Calculated properties

HSE06@PBE run on beta-BeO finished: calculated energy band gap = 9.05 eV; vs observed: BeO (wurtzite, P63mc): band gap 10.6 eV
HSE06@PBE run on orthorhombic tridymite (SiO2) (No. 20), +1.5% uniaxial strain along [100], other dimensions held finished: calculated direct gap E_g,dir = 7.331 eV; vs observed: unstrained SiO2 (P42/mnm): optical gap 8.75 eV (single crystal, 290 K, optical absorption threshold)
PBEsol run on Al2 As1 Sb1 (No. 156), -3% biaxial strain in the (0001) plane, other dimensions held (remark: without LO-TO splitting) finished: highest optical phonon frequency at Γ = 379 1/cm
PBEsol run on Tl2Te5 (I4/m) finished: lowest optical-branch frequency at the BZ center (negative for an imaginary mode) = 14.15 1/cm
PBE run on Ge4S2SeTe (I-4m2), at 4 GPa finished: lattice parameter a = 5.559 angstrom, c-axis length = 11.03 angstrom, crystal density = 5.470 g cm⁻³, avg. NN distance r_NN = 2.672 angstrom, shortest Se–neighbor distance in the first coordination shell = 2.784 angstrom, maximum distance from Se to its first-shell neighbors = 2.843 angstrom
PBEsol run on Ca1 Ge1 S2 (No. 166) finished: harmonic average of the effective mass of holes over crystal directions = 0.390 m_e
PBEsol run on Al4 Nb1 Ni2 Ta1 (No. 8), +2.25% biaxial strain in the (001) plane finished: volume per atom = 14.6 A^3/atom
PBE run on Al1 O4 Ta1 (No. 12), +1.5% biaxial strain in the (001) plane finished: lattice parameter a = 12.45 angstrom, unit-cell parameter b = 3.869 angstrom, c-axis length = 6.467 angstrom, crystal density = 6.093 g cm⁻³, avg. NN distance r_NN = 1.891 angstrom, shortest O–neighbor distance in the first coordination shell = 1.823 angstrom; vs observed: Al1 O4 Ta1 (C2/m): a = 12.135, b = 3.776, c = 6.449 Å (database entry for the structure in Z. Anorg. Allg. Chem. 596, on the paper's own axes); unstrained Al1 O4 Ta1 (alumotantite, Pbcn): density 7.47 g/cm³
r²SCAN run on rock salt ZrS (No. 225) finished: N(E) within ~0.2 eV of E_F = 0.624 states/eV per atom, Fermi velocity averaged over the Fermi surface = 8.350 10⁵ m/s
HSE06@PBE run on Mo1 Se4 W1 (No. 187), +2% biaxial strain in the (0001) plane, other dimensions held (remark: doubtful: the k-points may have missed a band edge, or a crossing of bands) finished: calculated direct gap E_g,dir = 1.722 eV; vs observed: unstrained Mo1 Se4 W1 (alloy, P63/mmc): smallest direct gap 1.56 eV (optical absorption at room temperature)
SevenNet-l3i5+D3(BJ) (machine-learned potential) run on Hf1 O2 (No. 137) finished: bulk modulus B = 184 GPa; vs observed: Hf1 O2 (PbCl2 type, Pnma): bulk modulus 340 GPa
r²SCAN run on As2 Na2 Sn1 (No. 72) finished: ΔH_f = -0.43 eV/atom